Computed values

At the r2SCAN+D3(BJ) level, LiBiNF [R3m] shows a computed band-gap energy of 1.7 eV.

At the PBE0@PBE level, InTeI [P21/c] shows a computed band-gap energy of 2.2 eV.

According to PBEsol0, trigonal GaAlBN3 [P3m1] has a computed band-gap energy of 5.3 eV.

According to PBE0@PBE, a nanosheet of PbZnSe2 (+1.5% biaxial strain in its plane) has a computed band-gap energy of 2.2 eV.

According to PBE, tetragonal GeScSbS4 [I-4m2] has a computed band-gap energy of 0.0 eV.

According to LDA, trigonal scandium monoselenide [P-3m1] (+2% biaxial strain in the (0001) plane) has a computed band-gap energy of 0.0 eV.

At the PBE+D3(BJ) level, a sheet of Bi3SbSe6 shows a computed band-gap energy of 0.9 eV.

According to LDA, MnFe2Co4Ni5 [Pmm2] (+1.6% biaxial strain in the (001) plane) has a computed band-gap energy of 0.0 eV.

According to PW91, SrCdF4 [P4/mmm] has a computed band-gap energy of 4.0 eV.

According to PBEsol, HfZr2SnS8 [I-4] (at 4 GPa) has a computed band-gap energy of 0.8 eV.

At the HSE06@PBE level, trigonal ordered W0.5Mo0.5SSe [P3m1] (+2% biaxial strain in the (0001) plane) shows a computed band-gap energy of 1.1 eV. As measured, W0.5Mo0.5SSe (alloy, P63/mmc) has an optical gap of 1.74 eV (nanostructure, UV-Vis absorbance).

According to HSEsol, trigonal Na2LiGa3S3Se3 [P31m] (P31m order with 33% unlike pairs) has a computed band-gap energy of 1.7 eV.

At the r²SCAN level, trigonal CaAl2Ge2 [P-3m1] (on the lattice of YAl2Ge2) shows a computed band-gap energy of 0.0 eV.

According to GLLB-SC, orthorhombic In2AlAs3 [Imm2] has a computed band-gap energy of 1.0 eV.

At the LAK level, rhombohedral AlBSb2 [R3m] shows a computed band-gap energy of 0.0 eV.

At the AM05 level, monoclinic ordered In0.5Sc0.25Al0.25N [Cm] (+1% uniaxial strain along [100]) shows a computed band-gap energy of 1.3 eV.